(0001) α-La surface, 21.2-Å-thick slab by PBE => nearest-neighbor distance averaged over all atoms 3.654 angstrom, slab thickness d between the centres of the outermost atoms 17.92 angstrom, shortest nearest-neighbor distance 3.610 angstrom
Mg5Al2Zn (Amm2) by PBE => mass density 2.513 g cm⁻³, nearest-neighbor distance averaged over all atoms 2.968 angstrom, a 5.011 angstrom, unit-cell edge length b 6.120 angstrom, unit cell dimension c 10.38 angstrom, mean nearest-neighbour (NN) distance of aluminum for a coordination number of 12 3.036 angstrom
In1 Ni3 (Pm-3m) by PBE => cell volume per atom 13.1 Å³ per atom
Mg3Cd (Pm-3m), (111) surface, 12.5 Å film by SevenNet-0 (machine-learned potential) => surface energy per unit area 0.47 J m⁻²
SrCaH4, (010) film, about 14 Å thick (on the ordered crystal's own axes), with Br for the outermost H by HSE06 => E_vac − E_CBM 2.24 eV
Bi4S4ICl3 (Pm) by PBE+D3(BJ) => CBM effective mass 0.42 mₑ
Al1 O3 Y1 (Imma) by r²SCAN => a 5.202 angstrom, unit-cell edge length b 7.412 angstrom, unit cell dimension c 5.243 angstrom
Al3 Cu1 Pt1 (P3m1), ε_biaxial = +2%, strain plane (0001) by r²SCAN (remark: doubtful) => density of electronic states g(E) within roughly 0.4 eV on either side of the Fermi level 0.220 states/eV per atom
Co2 Ni1 Si6 (P-3m1) by PBEsol => density of electronic states g(E) within roughly 0.4 eV on either side of the Fermi level 0.256 states/eV per atom
W2Mo2Se7Te (P3m1), Bi substituting for Mo (next to 6 Se), 1 in 6 by r²SCAN+rVV10 (remark: doubtful) => net spin magnetization integrated over the cell 0.375 Bohr magnetons, max. atomic spin moment m_s 0.184 Bohr magnetons
GaAlN2 (Cm) by PBE0@PBE => computed smallest valence-to-conduction band gap at the same k-point 4.684 eV
ε-Ti2N (P42/mnm), (100) surface, 9.9 Å film by PBEsol => density of electronic states g(E) within roughly 0.2 eV on either side of the Fermi level 1.078 states/eV per atom
VCoB2 (I-4m2), (100) surface, 7.4 Å film by r²SCAN => surface energy per unit area 3.92 J m⁻²
(11-20) Ni1 Pd1 surface (R-3m), 5.3-Å-thick slab by PBE => WF 4.44 eV
ordered W0.5Mo0.5C (Pmm2), boron-on-carbon substitution (B_C) (next to 2 Mo and 4 W), sublattice concentration 1/16 by PBEsol => density of electronic states g(E) within roughly 0.4 eV on either side of the Fermi level 0.241 states/eV per atom
Cr2 S1 Se1 Te4 V1, neutral vanadium on the chromium site (6-fold site) in a sheet, 27 atoms/cell by PBEsol (remark: not the ground state; doubtful) => WF 4.92 eV
In2 Mn1 Ni4 Re1 (P4/mmm) by SevenNet-l3i5 (machine-learned potential) (remark: doubtful: the cell and its end members may not have kept one structure) => energy relative to the composition-weighted average of MnNi2In and ReNi2In in their Fm-3m forms 30.88 meV/atom
Ru3Ni (Pmmm), (110) surface, 6.5 Å film by PBEsol => density of electronic states g(E) within roughly 0.2 eV on either side of the Fermi level 1.212 states/eV per atom
AlB2-type MnB2, neutral manganese on the boron site (Mn_B), 24 atoms/cell by PBE => average outward displacement of the defect's nearest neighbors 0.105 angstrom, maximum displacement of a host atom from its unrelaxed position 0.275 angstrom
rutile (TiO2), (001) surface, 7.4-Å-thick slab by HSE06 => VBM depth below vacuum 6.64 eV; vs measured: ionisation energy = 7.36 eV (single crystal, (001) face, photoelectron spectroscopy)
ordered Mg0.5Zn0.5O (R3m), neutral vacancy on the oxygen sublattice (V_O) (next to 3 Mg and 1 Zn), 28-atom supercell, elemental reference states by MACE-MPA-0 (machine-learned potential) => formation energy 5.89 eV
Br7 Cl1 Pd2 Pt2, 2D sheet by LDA (remark: doubtful: it includes the strain energy of another functional's geometry) => heat of formation -0.47 eV per atom
(100) Cl4 H2 Mg3 surface (I4/mmm), 10.9-Å-thick slab by MACE-MPA-0 (machine-learned potential) => surface energy per unit area 0.12 J m⁻²
ordered In0.5Ga0.5S, 2D sheet by PBEsol => max. Γ phonon freq. (computed cell) 342.6 cm⁻¹, mixing enthalpy ΔH_mix with respect to GaS and InS in the same 2D structure 12.58 meV/atom
ordered Zn0.5Cd0.5O (P-4m2) by HSE06 (remark: doubtful: it includes the strain energy of another functional's geometry) => energy relative to the composition-weighted average of ZnO and CdO in their F-43m forms 27.56 meV/atom
Al2 As1 Ga2 P3 (Amm2), cadmium-on-aluminum substitution (Cd_Al) (next to 4 P), 12.5% Cd-doped by PBE => computed largest energy gap near the Fermi level 1.159 eV, computed HOMO-LUMO energy gap ΔE_HL 0.000 eV
ordered Zr0.25Ti0.75N (Pm-3m), vanadium-on-zirconium substitution, sublattice concentration 1/4 by PBEsol => energy of substitution 0.91 eV
(11-20) ordered In0.5Sc0.5N surface (P3m1), 7.1-Å-thick slab by PBE (remark: doubtful: it includes the strain energy of another functional's geometry) => surface energy per unit area 1.49 J m⁻²
HfZrC2 (R-3m), (11-20) surface, 8.3 Å film by LDA => WF 3.63 eV
SnSiC2 (P3m1), In substituting for Sn (site 2 of 3), 1 in 9 by RPBE (remark: doubtful: it includes the strain energy of another functional's geometry) => energy of substitution 1.05 eV
(11-20) delafossite PdCoO2 surface (R-3m), 5.6-Å-thick slab by PBEsol => WF 4.80 eV; vs measured: PdCoO2 (R-3m): work function = 7.8 eV (single crystal, (0001) face, scanning tunnelling microscopy)
Hf1 N4 Ti1 Zr2 (P4/mmm), tungsten-on-zirconium substitution (W_Zr), 25% W-doped by TPSS => density of electronic states g(E) within roughly 0.4 eV on either side of the Fermi level 0.367 states/eV per atom